DFT results

K$_4$NiO$_4$ (C2/m) / SCAN+rVV10 (remark: doubtful: it includes the strain energy of another functional's geometry) / formation energy from the elements: -1.34 eV per atom
ScSb$_3$Se$_6$ (R$\bar{3}$m) / HSE (remark: doubtful: it includes the strain energy of another functional's geometry) / energy per atom referenced to the R3m-ordered phase with 17% unlike pairs: 2.225 meV per atom
Co$_6$PtGe$_4$ (P3m1), (0001) in-plane biaxial strain of +3%, no out-of-plane cell relaxation / TASK / net spin moment: 0.73 μB/atom
wurtzite HgS / DFT-LDA / formation energy from the elements: -0.46 eV per atom [measured: HgS (α (cinnabar), P3121): formation enthalpy = -58.2 kJ/mol (298 K)]
In$_3$AlN$_2$As$_2$ (Pm), cell parameters taken from Ga$_3$AlN$_2$As$_2$ / GGA-PBEsol / density of states within about 0.2 eV of the Fermi energy: 0.200 states/eV per atom
Cs$_2$KMoCl$_6$ (Fm$\bar{3}$m) / DFT-LDA / net spin moment: 0.30 μB/atom
Pb$_3$In$_2$O$_5$Se (P4/mmm) / r²SCAN / calculated lowest direct bandgap: 1.137 eV
CdZn$_3$O$_4$ (P$\bar{4}$m2), under biaxial strain of -2.25% in the (001) plane / r²SCAN / volume: 12.7 Å3/atom
FeI$_4$ (I$\bar{4}$2m) / DFT-LDA / net spin moment: 0.80 μB/atom
CaGdPTe (R3m) / HSE06+SOC / calculated energy gap: 0.50 eV
KSrCO3F (P-6m2) / GW (G0W0@PBE) / calculated lowest direct bandgap: 6.801 eV [measured: optical gap = 6.36 eV (single crystal, UV transmission cut-off wavelength)]
In$_2$GaAl$_2$Sb$_5$ (I$\bar{4}$m2) / DFT-LDA (remark: doubtful: the gap is so narrow that the bands may be crossed or inverted) / calculated energy gap: 0.06 eV
MgCu$_2$WN$_4$ (I$\bar{4}$2m) / r²SCAN / volume: 12.0 Å3/atom
C$_2$H$_{18}$HgN$_2$O$_{12}$S$_2$ (P$\bar{1}$), pressure: 1 GPa / DD-RSH-CAM+SOC / calculated energy gap: 8.35 eV
ZrPtNi$_3$Pd (Cm), ordered Cm structure with 42% unlike-atom pairs / BEEF-vdW (remark: doubtful: it includes the strain energy of another functional's geometry) / formation energy from the elements: -0.45 eV per atom
Ni$_2$Zn (Immm) / HSE (remark: doubtful: a missing or small moment may come from starting with too little spin, or none) / volume: 11.3 Å3/atom
CrWF$_6$ (R$\bar{3}$) / r²SCAN (remark: doubtful: a missing or small moment may come from starting with too little spin, or none) / net spin moment: 0.50 μB/atom
Ba2HfOS3 (Immm), +1% biaxial strain in the (001) plane / r²SCAN / volume: 24.5 Å3/atom
V$_4$PbC$_2$As (P$\bar{6}$m2) / HSE / elastic constant C$_{33}$: 287.8 GPa / elastic constant C$_{44}$: 96.87 GPa / ν (Hill average): 0.280 / longitudinal sound speed in the polycrystalline material: 5.939 km s⁻¹ / transverse elastic wave velocity in the polycrystal: 3.281 km s⁻¹ / Debye temperature Θ$_D$ from the average sound velocity: 466.9 K
Co$_5$CuP (P4/mmm) / GGA-PBEsol / formation energy from the elements: -0.06 eV per atom
Al$_2$B$_3$P$_4$As (R3m), (0001) in-plane biaxial strain of -3%, no out-of-plane cell relaxation / GGA-PBEsol / strain energy: 23.52 meV per atom / average in-plane stress (tensile positive): -8.381 GPa
GePoTe (P21/m) / rev-vdW-DF2 / reflectivity at 589 nm: 60.26 % / index of refraction n for 589 nm light: 2.401 / imaginary part of the refractive index at 589 nm: 3.549 / index of refraction n for 193 nm light: 1.176 / imaginary part of the refractive index at 193 nm: 1.715
C$_7$H$_6$N$_2$ (P2$_1$) / r²SCAN+D3(BJ) / calculated energy gap: 3.50 eV
Zr$_2$Ru$_3$PdSi$_2$Ge (Amm2) / HSE (remark: doubtful: the average over energy may be far from the value at the Fermi level itself, and can even change the other way) / density of states within about 0.2 eV of the Fermi energy: 0.449 states/eV per atom